Au5Al [P-62m] by PBEsol => room-temperature resistivity 9.9 uOhm cm
TaTiC2 [Pmmn] by r2SCAN => room-temperature resistivity 15.9 uOhm cm
W5Mo3 [Im-3m] by r2SCAN => room-temperature resistivity 5.9 uOhm cm
TiRu2AgAl2 [Cmmm] by PBEsol => room-temperature resistivity 20.0 uOhm cm
Y3PtAl3Si2 [P-62m] by r2SCAN => room-temperature resistivity 62.3 uOhm cm
CaYPt2 [Amm2] by PBEsol => room-temperature resistivity 13.6 uOhm cm
La3GeS2 [P-3m1] by r2SCAN => room-temperature resistivity 50.3 uOhm cm
YPd2As2 [P-3m1] by r2SCAN => room-temperature resistivity 28.7 uOhm cm
TiNb2C2 [Immm] by PBEsol => room-temperature resistivity 21.5 uOhm cm
Rh3Sn [Pm-3m] by r2SCAN => room-temperature resistivity 21.6 uOhm cm
BaPtSn3 [I4mm] by PBEsol => room-temperature resistivity 20.8 uOhm cm
ScAuGe [P6_3mc], -1% axial strain in the [11-20] direction by PBEsol (remark: doubtful) => room-temperature resistivity 51.3 uOhm cm [experimental value: unstrained ScAuGe (P63mc): resistivity 60 μΩ cm (polycrystal, 300 K)]